First-principles data

PET-OMat-S (machine-learned potential) run on Ni finished: G_VRH = 93.11 GPa, Hill-averaged Young's modulus = 242.9 GPa, elastic stiffness coefficient c11 = 283.6 GPa, elastic stiffness coefficient c12 = 168.2 GPa, elastic stiffness coefficient c44 = 128.3 GPa, isotropic Poisson ratio (VRH) = 0.304 [measured: shear modulus 76 GPa (typical value), Young's modulus 200 GPa (fcc, 298 K), C11 261 GPa, C12 147.3 GPa (single crystal, 293 K, adiabatic), C44 124.7 GPa (cubic, single crystal, 298 K), Poisson's ratio 0.31 (polycrystal, 295 K)]
PBEsol run on Zn3MgHg2Se6 in Cc finished: ΔEf = -0.59 eV atom⁻¹